{"formula": "Sn2Ge2RuP4", "sg": "#1", "xc": "PBEsol", "bulk modulus [GPa]": 99}
{"formula": "InAgSe", "sg": "#63", "case": "at the lattice parameters of KInSe", "xc": "HSE06", "theoretical band gap [eV]": 0.00}
{"formula": "PtTiS3Se", "sg": "#156", "case": "(0001) biaxial strain, ε = +1.6%", "xc": "SCAN", "remark": "doubtful: the gap is so narrow that the bands may be crossed or inverted", "theoretical band gap [eV]": 0.03}
{"formula": "W2Y2O9", "sg": "#2", "xc": "r²SCAN", "theoretical smallest direct gap [eV]": 3.400}
{"formula": "CoSn2", "sg": "Fm-3m", "case": "-0.5% biaxial strain in the (001) plane", "expt.": "unstrained CoSn2 (I4/mcm): volume 18.42 Å³/atom (diffraction)", "xc": "MACE-MPA-0 (machine-learned potential)", "volume [Å³/atom]": 19.5}
{"formula": "MoAu", "sg": "Cmme", "case": "on the lattice of NbAu", "xc": "vdW-DF3-opt1", "remark": "doubtful", "density of states within about 0.2 eV of the Fermi level [states/eV per atom]": 0.861}
{"formula": "Ir2MoTi3", "sg": "#65", "case": "(001) biaxial strain, ε = +1%", "xc": "PBEsol", "remark": "without LO-TO splitting", "highest zone-center phonon frequency [cm-1]": 290}
{"formula": "PbCoFeCr", "sg": "#216", "xc": "HISS", "theoretical band gap [eV]": 0.00}